GGA-PBE run on zinc-blende cadmium oxide finished: E_form = -1.00 eV/atom; vs lab value: CdO (monteponite, Fm-3m): formation enthalpy = -61.7 kcal/mol (298 K)
PET-OMat-S (machine-learned potential) run on 3C-SiC (F-43m), -2.4% uniaxial strain along [001] finished: volume per atom = 10.4 Å^3/atom; vs lab value: unstrained SiC (F-43m): volume = 10.35 Å³/atom (diffraction)
GGA-PBE run on CPbSiSn (R3m) (remark: doubtful: it includes the strain energy of another functional's geometry) finished: E_form = 0.50 eV/atom
r²SCAN run on Al₂PtRh (P4/mmm) finished: E_form = -1.08 eV/atom
HSE06@PBE run on ordered WS₁.₅Se₀.₅ (P6̄m2) finished: calculated E_gap = 1.32 eV
GGA-PBE run on BaO₆PbTi₂ (I4mm) finished: lattice parameter a = 5.502 angstrom, D_calc = 6.334 g cm⁻³, average nearest-neighbour interatomic distance = 2.024 angstrom, smallest first-neighbour distance of lead = 2.474 angstrom, longest Pb–neighbour distance in the first coordination sphere = 2.474 angstrom
GGA-PBEsol run on NiPdRh₄S₈ (F4̄3m), pressure: 3 GPa finished: electronic density of states near the Fermi level (within about 0.4 eV) = 0.594 states/eV per atom
r²SCAN run on ordered CdSe₀.₅Te₀.₅ (R3m) finished: K0 = 45 GPa
WC run on AgTi (P4/nmm), with the lattice vectors of TiCd finished: electronic density of states near the Fermi level (within about 0.2 eV) = 0.697 states/eV per atom
BLYP run on Fe₃O₁₀P₂ (C2/m), +1% uniaxial deformation along [100] finished: magnetization M = 0.78 μB per atom
r²SCAN run on AlB₄N₄P (R3m) finished: electronic density of states near the Fermi level (within about 0.2 eV) = 0.034 states/eV per atom
PET-OMat-S (machine-learned potential) run on osmium (Os) (P6₃/mmc), -1% uniaxial deformation along [112̄0] finished: energy relative to the unstrained structure = 2.633 meV per atom, σ_uniaxial (tensile > 0) = -6.096 GPa
GGA-PBE run on LiAuCu (Imma) finished: calculated E_gap = 0.00 eV
GGA-PBE run on hexagonal-diamond germanium finished: lowest ω_opt(Γ) (< 0 if imaginary) = 50.27 cm⁻¹
GGA-PBE run on AlNbO₆Pb₂ (P4/mmm), +2% isotropic strain within the (001) plane finished: lowest ω_opt(Γ) (< 0 if imaginary) = -177.3 cm⁻¹
PBE+D3(BJ) run on ordered VW₀.₅Mo₀.₅S₄ (P6̄m2), +1% uniaxial deformation along [11̄00] finished: volume per atom = 17.0 Å^3/atom
GGA-PBEsol run on ordered HfSn₀.₅Si₀.₅O₄ (I4̄m2) finished: lowest ω_opt(Γ) (< 0 if imaginary) = 48.01 cm⁻¹, ⟨ε∞⟩ = 4.343, direction-averaged n(0) = 2.084, signed birefringence (nε − nω) = 0.131
PET-MAD-S 1.6 (machine-learned potential) run on L10 CuNi, +1% uniaxial deformation along [100] finished: lowest ω_opt(Γ) (< 0 if imaginary) = 212.6 cm⁻¹
MS2 run on ordered PdTe₀.₅Se₁.₅ (P2₁), -0.75% isotropic strain within the (010) plane finished: electronic density of states near the Fermi level (within about 0.4 eV) = 0.559 states/eV per atom
GGA-PBEsol run on Zr2Mo2InTe8 (Imm2) finished: magnetization M = 0.00 μB per atom
DFT-LDA run on rock-salt TaC (Fm-3m), +2% uniaxial strain along [111] finished: electronic density of states near the Fermi level (within about 0.2 eV) = 0.328 states/eV per atom, Fermi-surface average of vF = 9.185 10⁵ m/s
PBE+D3(BJ) run on MgHgSe2 (P-6m2) finished: volume per atom = 29.3 Å^3/atom
PBE0@PBE run on CdGe₂I₆ (P3̄m1), +2% isotropic strain within the (0001) plane finished: calculated E_gap = 3.31 eV
GGA-PBEsol run on AgNb (Pm3̄m) finished: electronic density of states near the Fermi level (within about 0.2 eV) = 0.845 states/eV per atom, Fermi-surface average of vF = 3.652 10⁵ m/s, energy difference ΔE with respect to the Cmmm phase = 289.3 meV per atom
GGA-PBE run on HfN₃W₂ (P2/m), pressure: 2.5 GPa finished: longest Hf–neighbour distance in the first coordination sphere = 2.253 angstrom, volume strain εV = -0.776 %
r²SCAN run on NbRu (P6̄m2) finished: volume per atom = 15.7 Å^3/atom; vs lab value: NbRu (P4/mmm): volume = 15.88 Å³/atom (diffraction)
r²SCAN run on ordered Al₀.₂₅Ga₀.₇₅Sb₀.₂₅P₀.₇₅ (R3m) finished: electron effective mass m* = 0.18 m₀
GGA-PBEsol run on Ga₂S₂Te (I4₁md), -3.6% isotropic strain within the (001) plane finished: calculated E_gap = 1.76 eV
B3LYP run on ordered Cd₀.₅Hg₀.₅Se (P4̄m2), pressure: 4 GPa finished: calculated minimum vertical band gap = 1.155 eV
GFN1-xTB (tight binding) run on Si6CGe5 (P3m1), +1.6% biaxial strain in the (0001) plane finished: electronic density of states near the Fermi level (within about 0.4 eV) = 0.099 states/eV per atom, energy relative to the unstrained structure = 6.114 meV per atom, average of the two in-plane principal stresses (tension taken as positive) = 2.867 GPa
r²SCAN run on scandium niobate (ScNbO₄) (P4̄m2) finished: D_calc = 5.275 g cm⁻³, average nearest-neighbour interatomic distance = 2.010 angstrom, lattice parameter a = 3.496 angstrom, c-axis lattice parameter = 5.201 angstrom, ⟨dNN⟩ (Sc site, 4-fold coordination) = 2.050 angstrom
GFN1-xTB (tight binding) run on ordered Cd₀.₅Zn₀.₅Ga₂O₄ (F4̄3m) (remark: without LO-TO splitting) finished: maximum zone-center phonon frequency (no LO-TO splitting) = 530 cm⁻¹